Simulation summary

compound  symmetry  system  method  remark  result  lab value
Ti3Zn2Ga  P4/mmm  -  r²SCAN  -  cell parameter a 2.813 angstrom; cell length c 11.56 angstrom; density ρ 6.244 g/cm^3; mean nearest-neighbor separation 2.766 angstrom; distance from titanium to the closest atom in its first coordination shell 2.761 angstrom; longest Ti–X distance (X = first-shell neighbor) 2.813 angstrom  -
scandium germanide (ScGe2)  Cmcm  uniaxial [001] strain of +1.2%  r²SCAN  -  cell parameter a 3.860 angstrom; b lattice parameter 14.98 angstrom; cell length c 3.834 angstrom; density ρ 5.700 g/cm^3; mean nearest-neighbor separation 2.693 angstrom; distance from germanium to the closest atom in its first coordination shell 2.549 angstrom  -
AlIn2Se2S2  C2/m  -  r²SCAN  -  cell parameter a 12.27 angstrom; b lattice parameter 3.747 angstrom; cell length c 6.845 angstrom; density ρ 5.130 g/cm^3; mean nearest-neighbor separation 2.595 angstrom; lattice parameter β (conventional cell) 100.1 deg  -
rock-salt SrS  Fm-3m  uniaxial [111] strain of -0.8%  r²SCAN  -  cell parameter a 6.040 angstrom; density ρ 3.609 g/cm^3; mean nearest-neighbor separation 3.020 angstrom; distance from sulfur to the closest atom in its first coordination shell 3.020 angstrom; longest S–X distance (X = first-shell neighbor) 3.020 angstrom; average Poisson strain 0.224 %  unstrained SrS (Fm-3m): a = 6.02 Å (298 K), density 3.643 g/cm³
intermetallic Ru2RhNiAl4  Pmm2  uniaxial [100] strain of -1%  r²SCAN  -  cell parameter a 2.979 angstrom; b lattice parameter 4.145 angstrom; cell length c 8.319 angstrom; density ρ 7.625 g/cm^3; mean nearest-neighbor separation 2.519 angstrom; distance from rhodium to the closest atom in its first coordination shell 2.500 angstrom  -
aluminum silicide (Al5Si)  P-62m  -  r²SCAN  -  cell parameter a 4.843 angstrom; cell length c 4.606 angstrom; density ρ 2.893 g/cm^3; mean nearest-neighbor separation 2.784 angstrom  -
Al4BAs5  R3m  -  r²SCAN  -  cell parameter a 3.901 angstrom; cell length c 48.13 angstrom; density ρ 3.875 g/cm^3; mean nearest-neighbor separation 2.342 angstrom  -
H  Pa-3  2 GPa  HSE06+D3  doubtful: two programs disagree under rVV10  cell parameter a 3.903 angstrom; (V − V_0)/V_0 -29.96 %  -
intermetallic MgRhPdGa  F-43m  -  r²SCAN  -  cell parameter a 6.117 angstrom; density ρ 8.804 g/cm^3; mean nearest-neighbor separation 2.649 angstrom  -
intermetallic HfAgZn4  P4/mmm  -  r²SCAN  -  cell parameter a 3.027 angstrom; cell length c 10.26 angstrom; density ρ 9.675 g/cm^3; mean nearest-neighbor separation 2.678 angstrom  -
Si3GeSn2  P3m1  (0001) biaxial strain, ε = -1.5%  HSE06  -  cell parameter a 4.077 angstrom; cell length c 10.22 angstrom; density ρ 4.451 g/cm^3; mean nearest-neighbor separation 2.460 angstrom; distance from germanium to the closest atom in its first coordination shell 2.471 angstrom; longest Ge–X distance (X = first-shell neighbor) 2.651 angstrom  -
mercury magnesium telluride (HgMg3Te4)  Amm2  -  r²SCAN  -  cell parameter a 4.607 angstrom; b lattice parameter 9.182 angstrom; cell length c 12.93 angstrom; density ρ 4.758 g/cm^3; mean nearest-neighbor separation 2.803 angstrom; mean bond length at the Te site for 4-fold coordination 2.811 angstrom  -
Au2CuSbSe4  I-42m  1 GPa  r²SCAN  -  cell parameter a 5.785 angstrom; cell length c 11.99 angstrom; density ρ 7.407 g/cm^3; mean nearest-neighbor separation 2.463 angstrom; distance from copper to the closest atom in its first coordination shell 2.387 angstrom; longest Cu–X distance (X = first-shell neighbor) 2.387 angstrom  -
HfZrSe3Te  P3m1  -  r2SCAN+D3(BJ)  -  cell parameter a 3.811 angstrom; cell length c 12.73 angstrom; density ρ 6.573 g/cm^3; mean nearest-neighbor separation 2.712 angstrom; distance from selenium to the closest atom in its first coordination shell 2.666 angstrom; longest Se–X distance (X = first-shell neighbor) 2.682 angstrom  -
Nb2Co  I4/mcm  -  r²SCAN  -  cell parameter a 6.078 angstrom; cell length c 5.000 angstrom; density ρ 8.800 g/cm^3; mean nearest-neighbor separation 2.569 angstrom; distance from niobium to the closest atom in its first coordination shell 2.603 angstrom; longest Nb–X distance (X = first-shell neighbor) 3.230 angstrom  -
Pt2S2SeTe  P1  -  r2SCAN+D3(BJ)  -  cell parameter a 3.734 angstrom; b lattice parameter 6.256 angstrom; cell length c 6.273 angstrom; density ρ 9.044 g/cm^3; mean nearest-neighbor separation 2.480 angstrom; mean bond length at the Pt site for 6-fold coordination 2.506 angstrom  -
magnesium hafnium zirconium nitride (Mg2HfZrN4)  P2/m  (010) biaxial strain, ε = +3.6%  r²SCAN  -  cell parameter a 5.630 angstrom; b lattice parameter 3.157 angstrom; cell length c 5.729 angstrom; density ρ 6.490 g/cm^3; mean nearest-neighbor separation 2.248 angstrom; distance from zirconium to the closest atom in its first coordination shell 2.232 angstrom  -
CuHf2Sb3  P-4m2  -  r²SCAN  -  cell parameter a 3.902 angstrom; cell length c 8.535 angstrom; density ρ 10.04 g/cm^3; mean nearest-neighbor separation 2.869 angstrom  a = 3.922, c = 8.595 Å (diffraction)
SeOF2  Pca21  2 GPa  r2SCAN+D3(BJ)  -  cell parameter a 5.333 angstrom; b lattice parameter 7.203 angstrom; cell length c 5.954 angstrom; density ρ 3.861 g/cm^3; mean nearest-neighbor separation 1.681 angstrom; distance from fluorine to the closest atom in its first coordination shell 1.731 angstrom  SeOF2 (Pca21): a = 5.65, b = 7.46, c = 6.24 Å (diffraction, on the paper's own axes)
ZrS2  C2/m  -  r²SCAN  -  cell parameter a 18.90 angstrom; b lattice parameter 3.714 angstrom; cell length c 5.951 angstrom; density ρ 3.706 g/cm^3; mean nearest-neighbor separation 2.540 angstrom; lattice parameter β (conventional cell) 90.73 deg  ZrS2 (phase not stated): density 3.87 g/cm³ (hexagonal)
anatase HfO2  I41/amd  -  r²SCAN  -  cell parameter a 3.979 angstrom; cell length c 10.47 angstrom; density ρ 8.431 g/cm^3; mean nearest-neighbor separation 2.051 angstrom; distance from hafnium to the closest atom in its first coordination shell 2.051 angstrom; longest Hf–X distance (X = first-shell neighbor) 2.120 angstrom  HfO2 (phase not stated): density 10.01 g/cm³
beryllium mercury sulfide (BeHgS2)  Pmc21  -  r²SCAN  -  cell parameter a 3.684 angstrom; b lattice parameter 6.710 angstrom; cell length c 6.276 angstrom; density ρ 5.859 g/cm^3; mean nearest-neighbor separation 2.224 angstrom; mean bond length at the S site for 2-fold coordination 2.140 angstrom  -
Be2Mg2STe3  P-4m2  -  HSE06  -  cell parameter a 4.067 angstrom; cell length c 12.13 angstrom; density ρ 3.985 g/cm^3; mean nearest-neighbor separation 2.493 angstrom  -
strontium gold phosphide (SrAuP)  P-6m2  -  r²SCAN  -  cell parameter a 4.307 angstrom; cell length c 4.340 angstrom; density ρ 7.517 g/cm^3; mean nearest-neighbor separation 2.758 angstrom  -